C6H5O4N3 (P-1): calculated and measured properties

### Volume
| source | value | notes |
|---|---|---|
| expt. | 10.06 Å³/atom | 85 K, diffraction |
| r2SCAN+rVV10 | 9.66 Å³/atom | calculated |